Calculated properties

MoTc3Al2B4 (Amm2, No. 38) / r2SCAN / magnetic moment per atom: 0.00 Bohr magnetons per atom
TlPb3S4 (Fm-3m, No. 225) / r2SCAN / magnetic moment per atom: 0.00 Bohr magnetons per atom
ReCoSi (P4/nmm, No. 129) / r2SCAN / magnetic moment per atom: 0.00 Bohr magnetons per atom
AuTl2 (I4/mcm, No. 140) / r2SCAN / magnetic moment per atom: 0.00 Bohr magnetons per atom
NaCuCO3 (P21/m, No. 11) / r2SCAN / magnetic moment per atom: 0.00 Bohr magnetons per atom
PbZrO3 (Pbam) / r2SCAN / magnetic moment per atom: 0.00 Bohr magnetons per atom
LiGaSi2N4 (I-4) / r2SCAN+rVV10 / magnetic moment per atom: 0.00 Bohr magnetons per atom
K2Te2 (P-62m) / r2SCAN+rVV10 / magnetic moment per atom: 0.00 Bohr magnetons per atom
rubidium germanium tribromide (Pna21, No. 33) / r2SCAN+rVV10 / magnetic moment per atom: 0.00 Bohr magnetons per atom
Ni2MnIn (Fm-3m, No. 225) / PBE / magnetic moment per atom: 1.07 Bohr magnetons per atom; vs experiment: saturation moment per atom 1.1 μB (powder, ground-state spontaneous magnetisation)
MgNi2H3 (I4/mmm, No. 139) / r2SCAN / magnetic moment per atom: 0.00 Bohr magnetons per atom
Be4PbAs3 (P4/mmm, No. 123) / r2SCAN / magnetic moment per atom: 0.00 Bohr magnetons per atom
Pb2LuSbO6 (P21/c, No. 14) / r2SCAN / magnetic moment per atom: 0.00 Bohr magnetons per atom
rubidium tetrachloroplatinate(II) (P4/mmm, No. 123) / r2SCAN+rVV10 / magnetic moment per atom: 0.00 Bohr magnetons per atom
AcRu3Si2 (P6/mmm) / r2SCAN / magnetic moment per atom: 0.00 Bohr magnetons per atom
Sr3In8Pb2Te3 (P4/mmm, No. 123) / r2SCAN+rVV10 / magnetic moment per atom: 0.00 Bohr magnetons per atom
NaBa3SbO6 (R-3c, No. 167) / r2SCAN / magnetic moment per atom: 0.00 Bohr magnetons per atom
AcAgSb2 (Imm2) / r2SCAN / magnetic moment per atom: 0.00 Bohr magnetons per atom
Pb3Te2I2 (R-3m, No. 166) / r2SCAN+rVV10 / magnetic moment per atom: 0.00 Bohr magnetons per atom
LaRh3B2 (P6/mmm, No. 191) / r2SCAN / magnetic moment per atom: 0.00 Bohr magnetons per atom
KTa(PO4)2 (R-3, No. 148) / r2SCAN / magnetic moment per atom: 0.00 Bohr magnetons per atom
NaAuO2 (Cmcm) / r2SCAN / magnetic moment per atom: 0.00 Bohr magnetons per atom
YBeSi (P63/mmc, No. 194) / PBE / magnetic moment per atom: 0.00 Bohr magnetons per atom
SrCuZn (Pnma, No. 62) / r2SCAN / magnetic moment per atom: 0.00 Bohr magnetons per atom